## 1T-SnSe2
r²SCAN+rVV10 results
calculated E_g^dir: 1.158 eV
measured: smallest direct gap 1.62 eV (CdI2 type (C6), direct transition, optical absorption)

## Al1 Cl1 Cu1 N1(11-20) slab (P3m1), film 4.9 angstroms in thickness
PBE results
calculated E_g^dir: 1.080 eV

## RbF, (001) film, about 11 Å thick, with K for the outermost Rb
PBE+D3 results
calculated E_g^dir: 5.123 eV

## Ge1 N4 Si2(001) slab (P21/m), film 13.6 angstroms in thickness
HSE06@PBE results
calculated E_g^dir: 4.484 eV

## Ca1 I8 Pb3 (P-3m1)
PBE+D3(BJ) results
calculated E_g^dir: 2.777 eV

## Ba1 Ca2 S3 (P-3m1)
HSE06@PBE results
calculated E_g^dir: 3.618 eV

## Nb1 O4 Y1(001) slab (P2/c), film 10.5 angstroms in thickness
PBE0@PBE results
calculated E_g^dir: 6.337 eV
measured: bulk Nb1 O4 Y1 (monoclinic fergusonite, C2/c): band gap 4.55 eV (powder, UV-vis diffuse reflectance)

## I1 O1 Y1 (P4/nmm), free-standing 2D crystal, number of layers: 2
HSE06@PBE results
calculated E_g^dir: 4.858 eV

## α-cristobalite GeO2(001) slab (P41212), film 5.4 angstroms in thickness
PBEsol results
calculated E_g^dir: 2.046 eV
measured: bulk GeO2 (rutile, P42/mnm): band gap 4.68 eV (10 K, optical absorption)

## chalcopyrite CdSnAs2(110) slab, film 4.3 angstroms in thickness
HSE06+D3(BJ) results
calculated E_g^dir: 1.772 eV
measured: bulk CdSnAs2 (chalcopyrite, I-42d): band gap 0.26 eV

## Mg4CdS5 (I-4m2), (100) surface, 8.1 Å film
HSE03 results
calculated E_g^dir: 3.461 eV

## Al2 Ga1 In2 P5(11-20) slab (R3m), film 6.0 angstroms in thickness
PBEsol results
calculated E_g^dir: 0.657 eV